{"formula": "BrCaS₂Sb", "sg": "C2/m", "xc": "HSE06 hybrid DFT", "calculated least direct gap [eV]": 2.39, "calculated band gap with spin-orbit coupling [eV]": 2.24, "calculated least direct gap with spin-orbit coupling [eV]": 2.34}
{"formula": "K3TaTe2S2", "sg": "Fmm2", "xc": "r2SCAN+rVV10", "calculated least direct gap [eV]": 1.91, "calculated band gap with spin-orbit coupling [eV]": 1.84}
{"formula": "I₂NiO₆", "sg": "P2₁", "xc": "HSE06 hybrid DFT", "calculated least direct gap [eV]": 4.44, "calculated band gap with spin-orbit coupling [eV]": 4.28}
{"formula": "GeSe₄Tl₂Zn", "sg": "I4̄2m", "xc": "r2SCAN+rVV10", "calculated least direct gap [eV]": 0.72, "calculated band gap with spin-orbit coupling [eV]": 0.51}
{"formula": "monoclinic Ba₂BiO₆Ta", "observed": "Ba2BiO6Ta (R-3): band gap = 3.2 eV (film, 40 nm, optical absorption)", "xc": "GW (G0W0@r2SCAN)", "calculated least direct gap [eV]": 3.92, "quasiparticle weight at valence top": 0.78, "quasiparticle weight at conduction bottom": 0.81, "calculated band gap with spin-orbit coupling [eV]": 3.27, "calculated least direct gap with spin-orbit coupling [eV]": 3.33}
{"formula": "spinel CoFe₂O₄", "xc": "HSE06 hybrid DFT", "calculated least direct gap [eV]": 2.43}
{"formula": "potassium scandium neptunium sulfide (K₂Sc₂NpS₆)", "sg": "C2/m", "xc": "HSE06 hybrid DFT", "calculated least direct gap [eV]": 2.99}
{"formula": "BCuHg₂S₄", "sg": "I4̄", "xc": "HSE06 hybrid DFT", "calculated least direct gap [eV]": 1.25, "calculated band gap with spin-orbit coupling [eV]": 1.26, "calculated least direct gap with spin-orbit coupling [eV]": 1.26}
{"formula": "FIOSr₂", "sg": "Cmme", "xc": "HSE06 hybrid DFT", "calculated least direct gap [eV]": 4.26, "calculated band gap with spin-orbit coupling [eV]": 4.22, "calculated least direct gap with spin-orbit coupling [eV]": 4.22}
{"formula": "ordered Rb₁.₅Na₀.₅AgSb", "sg": "Pm", "xc": "HSE06 hybrid DFT", "calculated least direct gap [eV]": 1.69, "calculated band gap with spin-orbit coupling [eV]": 1.46, "calculated least direct gap with spin-orbit coupling [eV]": 1.64}
{"formula": "InK₂P₂S₇", "sg": "C2/m", "xc": "HSE06 hybrid DFT", "calculated least direct gap [eV]": 3.00, "calculated band gap with spin-orbit coupling [eV]": 3.00}
{"formula": "Cl₄K₂NpO₂", "sg": "C2/m", "xc": "HSE06 hybrid DFT", "calculated least direct gap [eV]": 3.29}
{"formula": "BaO₃Si", "sg": "P2₁/c", "xc": "HSE06 hybrid DFT", "calculated least direct gap [eV]": 6.49, "calculated band gap with spin-orbit coupling [eV]": 6.48}
{"formula": "thallium silver cadmium chloride (TlAgCd₂Cl₈)", "sg": "P2/m", "xc": "HSE06 hybrid DFT", "calculated least direct gap [eV]": 1.80, "calculated band gap with spin-orbit coupling [eV]": 1.65, "calculated least direct gap with spin-orbit coupling [eV]": 1.79}
{"formula": "CH₄N₄O₂", "sg": "Fdd2", "xc": "HSE06 hybrid DFT", "calculated least direct gap [eV]": 4.73, "calculated band gap with spin-orbit coupling [eV]": 4.44}
{"formula": "potassium terbium yttrium telluride (K₂TbYTe₄)", "sg": "P2/m", "xc": "r2SCAN+rVV10", "remark": "4f levels left out", "calculated least direct gap [eV]": 1.56, "calculated band gap with spin-orbit coupling [eV]": 1.26, "calculated least direct gap with spin-orbit coupling [eV]": 1.26}